Calculated properties

compound  symmetry  system  observed  method  remark  result
CuPtIr$_2$  P4/mmm, No. 123  -  -  SevenNet-l3i5 (machine-learned potential)  without LO-TO splitting  ω$_{max}$(Γ) 247 cm-1
GaNi$_3$Co$_4$  I4/mmm, No. 139  -  -  MACE-MPA-0 (machine-learned potential)  -  volume 11.3 A^3/atom
Fe$_5$Ta$_4$Ti  P4/mmm, No. 123  +2.4% (001) biaxial strain  -  GGA-PBEsol  -  lattice parameter a 3.077 Å; unit-cell edge length c 14.72 Å; calculated density 12.52 g/cc; mean nearest-neighbor separation 2.624 Å; shortest Fe–neighbor distance in the first coordination shell 2.609 Å; distance from iron to the furthest atom in its first coordination sphere 3.077 Å
rutile tin(IV) oxide  P4$_2$/mnm, No. 136  -1.5% (100) biaxial strain  -  GGA-PBEsol  -  harmonic average of the effective mass of holes over crystal directions 1.662 m₀; strain energy per atom 4.588 meV per atom; mean in-plane stress (negative in compression) -3.838 GPa
Ruddlesden-Popper dibarium stannate  -  -  -  r2SCANh  -  onset of the high-absorption region (α ≥ 10/μm) 5.147 eV; reflectance at 589 nm 10.55 %; index of refraction at 589 nm 1.962; imaginary refractive index (589 nm) 0.000; index of refraction at 193 nm 2.417; imaginary refractive index (193 nm) 0.432
NiMgC$_2$  P4/nmm, No. 129  -  -  HSE06  -  c$_{44}$ 46.79 GPa; isotropic Poisson ratio (VRH) 0.308; longitudinal sound velocity v$_l$ (polycrystalline) 7.395 km/s; polycrystalline transverse sound velocity 3.894 km/s; θ$_D$ from elastic constants 596.8 K
Ni$_8$Zr  I4/mmm, No. 139  with the lattice vectors of ZrIr$_8$  -  GGA-PBEsol  -  total magnetic moment per atom 0.32 μ_B/atom
Pd$_6$ReMg  I4mm, No. 107  -  -  r²SCAN  -  formation energy from the elements -0.15 eV per atom
BaSrAl4S8  C222  -  -  HSE06  -  formation energy from the elements -1.63 eV per atom
AuBe5-type Ni$_5$U  -  -  -  MACE-MPA-0 (machine-learned potential)  without LO-TO splitting  ω$_{max}$(Γ) 334 cm-1
Ba2CoZnO2S2  P3m1  -  -  r²SCAN  -  onset of the high-absorption region (α ≥ 10/μm) 3.220 eV; reflectance at 589 nm 16.03 %; index of refraction at 589 nm 2.320; imaginary refractive index (589 nm) 0.167; index of refraction at 193 nm 2.239; imaginary refractive index (193 nm) 1.003
In$_2$Cd$_2$AuRh  P4/mmm, No. 123  -  -  HSE06  -  formation energy from the elements -0.25 eV per atom
Co$_3$RhN  Pm-3m, No. 221  -  -  SCAN+rVV10  -  electronic DOS in a window of about ±0.2 eV centered on the Fermi energy 0.864 states/eV per atom; spin polarization ratio near the Fermi energy -80.61 %; highest spin magnetic moment among all atomic sites 1.842 Bohr magnetons
TaSi$_2$ (tantalum disilicide)  C2/m, No. 12  -  -  OFR2  -  electronic DOS in a window of about ±0.2 eV centered on the Fermi energy 0.559 states/eV per atom
β-bismuth iron oxide  -  at 4 GPa  BiFeO3 (R3c) at ambient pressure: volume = 12.36 Å³/atom (296 K, diffraction)  r²SCAN  not the ground state  volume 11.8 A^3/atom
ordered Hf$_{0.5}$Ti$_{0.5}$Rh$_3$In$_2$  Amm2, No. 38  +2% (001) biaxial strain  -  r²SCAN  -  distance from rhodium to the furthest atom in its first coordination sphere 3.520 Å; ε$_⊥$ (normal to the (001) plane) -2.170 %
AlAg$_2$  Cmmm, No. 65  under uniaxial strain of +0.5% in the [010] direction  -  r²SCAN  -  volume 16.5 A^3/atom
C$_2$H$_6$N$_4$Se$_2$  P2$_1$/c, No. 14  +0.5% (001) biaxial strain  -  HSE06+D3(BJ)  -  calculated bandgap energy 2.13 eV
Zn$_2$Au$_3$AgMg$_2$Ba$_2$  C2, No. 5  -  -  r²SCAN  -  volume 23.9 A^3/atom
SnIn$_2$Cu$_4$  R-3m, No. 166  -  -  rSCAN  -  electronic DOS in a window of about ±0.2 eV centered on the Fermi energy 0.302 states/eV per atom
BiTe2  C2/m  -  -  HSE06  -  calculated minimum vertical band gap 0.789 eV
Zn$_2$SiTe$_4$  I-42m, No. 121  -  -  r²SCAN  -  volume 30.3 A^3/atom
NiSbSn  R-3m, No. 166  -1% (0001) biaxial strain  -  r²SCAN  -  volume 20.8 A^3/atom
GdPdSn  P-62m  -  GdPdSn (Pnma): volume = 22.08 Å³/atom (diffraction)  r²SCAN  -  volume 22.1 A^3/atom
SrNbF6  Fm-3m  -  -  MS1  -  volume 21.5 A^3/atom
TiCdN$_2$  P3m1, No. 156  with the lattice vectors of ZnTiN$_2$  -  DD-r2SCANH  -  calculated bandgap energy 2.35 eV
NiRbCsF$_5$  Imm2, No. 44  -  -  WC  doubtful: it includes the strain energy of another functional's geometry  formation energy from the elements -2.35 eV per atom
Cu$_2$AgPt  Pmm2, No. 25  -  -  EAM (force field)  -  bulk modulus K 144 GPa
In$_3$P$_2$Sb  I4/mmm, No. 139  at 3 GPa  -  r2SCAN+SOC  -  calculated bandgap energy 0.00 eV
GaNbZrC  P-6m2, No. 187  ordered P-6m2 structure with 33% unlike-atom pairs  -  r2SCAN+rVV10  -  electronic DOS in a window of about ±0.4 eV centered on the Fermi energy 0.329 states/eV per atom
Mg2STe  Pmc21  -  -  WC  -  volume 27.4 A^3/atom
W$_2$B (tungsten hemiboride)  I4/mcm, No. 140  under uniaxial strain of -2.25% in the [001] direction  -  r²SCAN  -  electronic DOS in a window of about ±0.2 eV centered on the Fermi energy 0.549 states/eV per atom; strain energy per atom 8.073 meV per atom; uniaxial normal stress (compression negative) -9.259 GPa